Computed values

Calculations on Sc4Sb3AsSe8Te4 (R3m) with PET-OMAD-S+D3(BJ) (machine-learned potential) yield a c44 of 47.86 GPa, a Γ-point frequency of the computational cell's topmost phonon branch of 267.9 cm⁻¹, an enthalpy of mixing ΔH_mix from the R3m end members ScSbSe₂Te and ScAsSe₂Te of 1.744 meV per atom and a Poisson's ratio νH in the Hill approximation of 0.244. With AM05, we obtain for K₂ReI₃Cl₃ (Fmm2, No. 42) a maximum local spin moment of 2.316 μB. Calculations on the (112̄0) surface plane of LiCuClBr (P3m1, No. 156) (slab thickness = 5.8 Å) with PBEsol yield a specific surface energy of 0.08 J/m2. With LDA, we obtain for YAgAu₃In (R3m, No. 160) a formation enthalpy of -0.46 eV atom⁻¹. Calculations on the (0001) surface plane of Pd₂In₃ (P3̄m1, No. 164) (slab thickness = 11.3 Å) with PBE yield a work function φ of 4.15 eV. With PBE, we obtain for the (112̄0) surface plane of wurtzite BeO (slab thickness = 10.8 Å) an EA of 1.34 eV. When BeO (P63mc) is measured, the electron affinity is 1.5 eV. Calculations on a (0001) film of Mg3Au (about 13 Å thick) with PBE yield a mean density of states in a window of roughly ±0.2 eV centred on EF of 0.339 states/eV per atom. With PBE, we obtain for Be₄Zn₆Se₃STe₆ (Pm, No. 6) an average nearest-neighbor distance for selenium atoms of 2.213 Å and an average nearest-neighbor distance for sulfur atoms of 2.104 Å. Calculations on the (101̄0) surface plane of KAgBr₂ (P3̄m1, No. 164) (slab thickness = 3.7 Å) with PW91 yield a specific surface energy of 0.15 J/m2. With PBE+D3(BJ), we obtain for chalcopyrite CuBSe2 (I-42d) (remark: doubtful: it includes the strain energy of another functional's geometry) a formation enthalpy of -0.09 eV atom⁻¹. With PBE, we obtain for the (010) surface plane of orthorhombic NiGe (slab thickness = 5.2 Å) a specific surface energy of 1.37 J/m2. Calculations on BaFe₂S₃ (Cmcm, No. 63) with PBEsol yield a V/N of 19.0 Å³ per atom. Measurements on it find a volume of 21.70 Å³/atom (diffraction). Calculations on ZnSe (P4/nmm, No. 129) with r²SCAN+D4 yield a K0 of 25 GPa. In the lab, ZnSe (zincblende, F-43m) shows a bulk modulus of 60 GPa. Calculations on the (112̄0) surface plane of PtCoOSe (R3m, No. 160) (slab thickness = 6.1 Å) with PBE yield a work function φ of 4.92 eV. With AM05, we obtain for the (10-10) surface of wurtzite AlSb (P63mc) (11.3 Å film) an ionization potential (IP) of 4.67 eV. In experiments on AlSb (F-43m), the ionisation energy is 5.2 eV. With PBE, we obtain for the (001) surface plane of Pb₃SSe₂ (Immm, No. 71) (slab thickness = 19.6 Å) a specific surface energy of 0.35 J/m2. Calculations on SiGe (C2/c, No. 15) with AM05 yield a mean density of states in a window of roughly ±0.4 eV centred on EF of 0.181 states/eV per atom. With SevenNet-l3i5 (machine-learned potential), we obtain for BaSrF₂Cl₂ (Imma, No. 74) a formation enthalpy of -3.29 eV atom⁻¹. Calculations on the (100) surface plane of YAl₃N₄ (C2/m, No. 12) (slab thickness = 4.9 Å) with PBE yield an average nearest-neighbour interatomic distance of 1.893 Å, a height difference between the highest and lowest nuclei in the film of 4.030 Å and a smallest interatomic separation of 1.794 Å. With rSCAN, we obtain for the (112̄0) surface plane of Mg₃SSe₂ (P3m1, No. 156) (slab thickness = 4.1 Å) an EA of 3.11 eV. With PBE+D3(BJ), we obtain for a N dopant on a Se site (N_Se) (site 4 of 4) in Hf₂ZrS₂Se₄ (Cm, No. 8) (1 of 12 replaced) a substitution energy of 0.75 eV. With GLLB-SC, we obtain for Cd₃SSe₂ (Cmc2₁, No. 36) a me* of 0.12 m_e. With MACE-MPA-0 (machine-learned potential), we obtain for Sn substituting for Sb in Cu3SbSe4 (I-42m) (1 in 4) a substitution energy of -0.83 eV. With optB88-vdW, we obtain for the (110) surface plane of LiPdGa₂ (Fm3̄m, No. 225) (slab thickness = 8.8 Å) a work function φ of 3.86 eV. Calculations on the neutral W vacancy (V_W) in WTiN₂ (P3̄m1, No. 164) (calculated in a cell of 36 atoms) with AM05 yield a mean density of states in a window of roughly ±0.4 eV centred on EF of 0.365 states/eV per atom. Calculations on FeCo₅ (P2/m, No. 10) with PBEsol yield a magnetic moment per atom of 1.78 μB/atom. With PBE+D4, we obtain for the (110) surface plane of diaspore (HAlO₂) (Pnma, No. 62) (slab thickness = 5.5 Å) (remark: doubtful: it includes the strain energy of another functional's geometry) a specific surface energy of 1.44 J/m2. Experiment gives HAlO2 (boehmite, Cmcm) a mean surface energy of 0.5 J/m². With PBEsol, we obtain for the (110) surface plane of ZB InP (slab thickness = 10.4 Å) an EA of 4.19 eV. In experiments on it, the electron affinity is 4.38 eV (single crystal, (110) face, photoelectric threshold minus gap). Calculations on the (010) surface plane of Mg₃NiC₄ (Immm, No. 71) (slab thickness = 6.5 Å) with PBE yield a mean density of states in a window of roughly ±0.2 eV centred on EF of 0.400 states/eV per atom. With r²SCAN+rVV10, we obtain for Sn₄S₅Te₃ (Pm, No. 6) a mean density of states in a window of roughly ±0.4 eV centred on EF of 0.253 states/eV per atom. With PBE, we obtain for Ge substituting for Al (next to 4 Cu and 4 Ir) in IrCoCu2Al4 (P4mm) (12.5% Ge) a mean density of states in a window of roughly ±0.4 eV centred on EF of 0.332 states/eV per atom, a degree of spin polarisation around EF of 0.86 %, a net spin magnetisation per cell of 1.073 μB and a maximum local spin moment of 0.620 μB. Calculations on Sn₄S₇Se (Pm, No. 6) with HSE06 yield a calculated band gap Eg of 1.89 eV.